Q: What does PBEsol give for PtZnTiMg (F4̄3m, cubic)?
A: The atomic volume is 15 A^3/atom.

Task: estimate the optPBE-vdW result for PtMo (P6̄m2, hexagonal).
Answer: atomic volume 16 A^3/atom

Q: What does LDA give for Mo₂W (Cmme, orthorhombic)?
A: The atomic volume is 15 A^3/atom.

Task: estimate the PBEsol result for Cs2InP (Amm2).
Answer: atomic volume 40 A^3/atom

Experiment gives SiBr3 (C2/m) at ambient pressure a volume of 33.76 Å³/atom (173 K, diffraction).
Q: What does SevenNet-l3i5+D3(BJ) (machine-learned potential) give for SiBr₃ (disilicon hexabromide) (R3̄, rhombohedral) (pressurized to 4 GPa)?
A: The atomic volume is 26 A^3/atom.

Task: estimate the MEAM (force field) result for Co₃Fe₂Mn (P2/m, monoclinic).
Answer: atomic volume 12 A^3/atom

Task: estimate the r2SCAN result for Ni₂SmP₂ (Fmmm, orthorhombic).
Answer: atomic volume 15 A^3/atom

Experiment gives Ca5B3O9F (Cm) at ambient pressure a volume of 12.59 Å³/atom (diffraction).
Q: What does PBEsol give for Ca₅B₃O₉F (Cm, monoclinic) (pressurized to 8 GPa)?
A: The atomic volume is 12 A^3/atom.

Task: estimate the r2SCAN result for AuAgBaSiSe₄ (C2, monoclinic).
Answer: atomic volume 27 A^3/atom

Task: estimate the r2SCAN+rVV10 result for ordered ZrSe₁.₅Te₀.₅ (P6̄m2, hexagonal).
Answer: atomic volume 27 A^3/atom

Task: estimate the PBEsol result for ordered Mg₁.₅Zn₀.₅SiO₄ (R3̄m, rhombohedral).
Answer: atomic volume 9 A^3/atom

Q: What does HSE06 give for InMn (P6/mmm, hexagonal)?
A: The atomic volume is 23 A^3/atom.

Task: estimate the r2SCAN+D3(BJ) result for Li2TeIBr5 (Cm).
Answer: atomic volume 29 A^3/atom

Q: What does r2SCAN give for SnHfO₄ (I4̄m2, tetragonal)?
A: The atomic volume is 14 A^3/atom.

Task: estimate the PBEsol result for Al₄NAs₂Sb (I4̄, tetragonal).
Answer: atomic volume 20 A^3/atom

Q: What does PET-MAD-S 1.6 (machine-learned potential) give for ZnSiSb₂ (I4̄2d, tetragonal)?
A: The atomic volume is 27 A^3/atom.

Task: estimate the mBEEF result for Mn₂ScSi₂ (I4/mmm, tetragonal) (remark: doubtful).
Answer: atomic volume 15 A^3/atom

Q: What does N12 give for InY₂P (C2/m, monoclinic)?
A: The atomic volume is 25 A^3/atom.

Task: estimate the PET-OMat-S (machine-learned potential) result for Al3NPAs (Imm2) (-1% biaxial strain in the (001) plane).
Answer: atomic volume 17 A^3/atom

Task: estimate the HSE06 result for VRhSb (F-43m) (at 7.5 GPa).
Answer: atomic volume 18 A^3/atom

When Cu2ZnSnS4 (I-4) is measured, the volume is 20.02 Å³/atom (293 K, diffraction).
Task: estimate the LDA result for Cu2ZnSnS4 (I-4).
Answer: atomic volume 19 A^3/atom

Q: What does HSE06 give for In₂PtPd (Fm3̄m, cubic)?
A: The atomic volume is 18 A^3/atom.

Experiment gives unstrained Co3W (P63/mmc) a volume of 11.69 Å³/atom (diffraction).
Q: What does CHGNet 0.3.0 (machine-learned potential) give for χ-Co₃W ((101̄0) biaxial strain, ε = -1.5%)?
A: The atomic volume is 11 A^3/atom.

Experiment gives unstrained Ti6O (P-31m) a volume of 15.43 Å³/atom (diffraction).
Task: estimate the GFN1-xTB (tight binding) result for Ti6O (P-31m) (+3.6% uniaxial strain along [0001]).
Answer: atomic volume 16 A^3/atom